## olivine-type NaGdGeO$_{4}$
PBE+U results
net magnetic moment μ: 1.00 μB per atom
expt.: saturation moment per atom = 1.01 μB (polycrystal, in a saturating field, 0.4 K, saturation magnetisation in fields up to 7 T)

## NiVS4 (space group P-6m2)
DFT-r2SCAN results
net magnetic moment μ: 0.11 μB per atom

## FeCo$_{2}$CSn (space group P4/mmm, No. 123)
revTPSS results
net magnetic moment μ: 0.55 μB per atom

## Fe$_{8}$Co$_{7}$Ni (space group P4/mmm, No. 123), at 6 GPa
DFT-PBE results
remark: doubtful
net magnetic moment μ: 2.21 μB per atom

## CrZn$_{2}$Te$_{3}$ (space group Imm2, No. 44), at 6 GPa
DFT-PBEsol results
net magnetic moment μ: 0.67 μB per atom

## SrFe$_{2}$SnO$_{6}$ (space group P4/mmm, No. 123)
r2SCAN+rVV10 results
net magnetic moment μ: 0.77 μB per atom

## BaSrRu$_{2}$O$_{6}$ (space group Imm2, No. 44), at 20 GPa
DFT-r2SCAN results
net magnetic moment μ: 0.40 μB per atom

## Fe$_{2}$CoNi (space group Pmmm, No. 47), +2% biaxial strain in the (001) plane
DFT-PBE results
net magnetic moment μ: 1.72 μB per atom

## Na4AuCoO5 (space group Cmcm)
PBE+U results
net magnetic moment μ: 0.00 μB per atom

## calcite-type VBO3 (space group R-3c)
RPBE+U results
net magnetic moment μ: 0.40 μB per atom
expt.: net moment = 0.362 μB/atom (from static magnetisation)

## Sc2FeAlO6 (space group Fm-3m)
DFT-PBE results
net magnetic moment μ: 0.10 μB per atom

## ordered CrP$_{0.5}$As$_{0.5}$ (space group P$\bar{6}$m2, No. 187), at 4.5 GPa
DFT-PBEsol results
net magnetic moment μ: 0.99 μB per atom